Calculated properties

According to PBEsol, tetragonal InSc2YP in P4/mmm has a volume of 24.4 Å³/atom. At the MACE-MPA-0 (machine-learned potential) level, CuInC4N4 in P-43m shows a volume of 23.1 Å³/atom. According to rMS-RPBEl, orthorhombic VTi3N4 in Cmmm ((001) plane strained biaxially by -2.25%) has a volume of 9.1 Å³/atom. At the r²SCAN+D3(BJ) level, trigonal Sc2CI2 in P-3m1 shows a volume of 23.1 Å³/atom. According to r²SCAN+SOC, hexagonal Zr2S in P6_3/mmc (under 10 GPa) has a volume of 19.0 Å³/atom. According to r²SCAN+rVV10, cubic In4AgNi3 in Im-3m has a volume of 16.1 Å³/atom. At the PET-OMAD-S (machine-learned potential) level, cubic AlPt2Nb in Fm-3m shows a volume of 15.7 Å³/atom. According to r²SCAN, monoclinic BiZnAg in C2/m has a volume of 22.8 Å³/atom. At the PBEsol level, orthorhombic Nb11Ti in Immm shows a volume of 17.4 Å³/atom. At the r²SCAN level, Hf3TiC2S2 in P-3m1 (-1.2% biaxial strain in the (0001) plane) shows a volume of 14.0 Å³/atom. At the rev-vdW-DF2 level, monoclinic MoPbSe3Te in Pm shows a volume of 25.7 Å³/atom. At the r²SCAN level, W4NiRhAl6 in P-3m1 shows a volume of 13.9 Å³/atom. At the MACE-MPA-0 (machine-learned potential) level, tetragonal Cd8Co4Mg4CaSr2Ba in I4/mmm shows a volume of 25.3 Å³/atom. According to PBEsol, monoclinic CuW5 in C2/m has a volume of 15.3 Å³/atom. At the PBEsol level, BaCo2Ga5 in Immm shows a volume of 18.1 Å³/atom. At the rev-vdW-DF2 level, trigonal WSeTe in P3m1 shows a volume of 23.1 Å³/atom. At the r²SCAN+D3(BJ) level, rhombohedral CB4Cl6O in R3m shows a volume of 21.3 Å³/atom. In experiments on it, the volume is 22.69 Å³/atom (292 K, diffraction). According to PET-OMAD-S (machine-learned potential), monoclinic In2O3 in C2/m (under 4 GPa) has a volume of 12.0 Å³/atom. Experiment gives In2O3 (R-3c) at ambient pressure a volume of 12.61 Å³/atom (diffraction). According to r²SCAN, orthorhombic La2AsTe in Cmme has a volume of 32.0 Å³/atom. According to PBEsol, Co4Pd3Ni2 in C2/m has a volume of 12.0 Å³/atom. At the r²SCAN level, B2 AgSc in Pm-3m (+1% biaxial strain in the (001) plane) shows a volume of 20.1 Å³/atom. As measured, unstrained AgSc (Pm-3m) has a volume of 19.86 Å³/atom (diffraction). According to PET-OMAD-S (machine-learned potential), C14 Os2Y has a volume of 17.5 Å³/atom. At the PBEsol level, ErCoC in P42/mmc (+0.8% uniaxial strain along [100]) shows a volume of 14.3 Å³/atom. At the rVV10 level, monoclinic C16H6S6 in C2/c (under 1 GPa) shows a volume of 11.9 Å³/atom. In experiments on C16H6S6 (C2/c) at ambient pressure, the volume is 12.73 Å³/atom (160 K, diffraction).